Formula	Symmetry	System	experimental value	Functional	Average volume per atom [Å³/atom]
In6NP4As	P3m1	under an applied pressure of 0.5 GPa	-	r²SCAN	24.3
FeB-type HfSi	Pnma	-	volume = 16.97 Å³/atom (diffraction)	r2SCAN+SOC	16.9
YScCSe	P-6m2	-	-	MS1	18.5
Cu3Zn	Pmm2	-	-	GGA-PBEsol	11.8
BeMgZn2S4	P-42m	-	-	MS1	19.1
In2GaAsSb2	P-4m2	under an applied pressure of 4 GPa	-	HISS	28.3
La2ZrScGe2	Immm	under an applied pressure of 2 GPa	-	r2SCAN+D3(BJ)-ATM	24.7
CdZn2S3	I-4m2	+1.5% biaxial strain in the (001) plane	-	Stillinger-Weber (force field)	21.6
GeSi7	Pmm2	-	-	GAM	20.3
InAlSb2	P-4m2	-1.6% (001) biaxial strain	-	LAK	33.3
TaSn3S4Se4	P3m1	-	-	r2SCAN+D3(BJ)	23.2
CaZrIr	P4/nmm	-	-	GGA-PBEsol	24.1
AgLaSn	P4/nmm	-	-	r²SCAN	27.3
CdZnSi2Sb4	I-4	-	-	SevenNet-l3i5 (machine-learned potential)	29.6
NaLa2TaO6	R3	-	-	GGA-PBEsol	14.0
SiC	P42/mnm	uniaxial [100] strain of -2%	unstrained SiC (24-layer polytype, R3m): volume = 10.37 Å³/atom (diffraction)	r²SCAN	10.6
Mg2Y2Cu2AsP3	Cm	-	-	HSE	19.4
SbAl3BAs5	R3m	-	-	PET-OMat-S (machine-learned potential)	23.3
GaAl4P2As3	I-4m2	-	-	GFN1-xTB (tight binding)	21.8
Pd2Ni4Zn5Cd	I4/mmm	-	-	HSE	13.1
Ir4Sb4TeSe3	R3	-	-	HSE	20.3
HfZr2Cu	P4/mmm	-0.8% (001) biaxial strain	-	GGA-PBEsol	19.2
Sc4Zr2Al2ON	I4/mmm	-	-	PET-OMat-S (machine-learned potential)	17.2
Ta2Ni2Sn	Cmmm	-	-	HSE	15.4
HfPdIn	Cmcm	-	-	r²SCAN	19.0
Mg2La3Ga	Cmmm	-	-	PET-OMat-S (machine-learned potential)	29.5
TlTaF6	Fm-3m	-	-	LDA	24.2
K2AuBr4	P4/mmm	-	-	MACE-MPA-0 (machine-learned potential)	36.9
half-Heusler VCoGe	-	-	-	PET-OMAD-S (machine-learned potential)	13.5
Pd5Pb7	I4mm	-	-	GGA-PBEsol	22.6
Ag4SiGeS6	Cm	-	-	r²SCAN	21.7
GdVO4	P4/nbm	-	GdVO4 (I41/amd): volume = 13.86 Å³/atom (293 K, diffraction)	GGA-PBEsol	11.8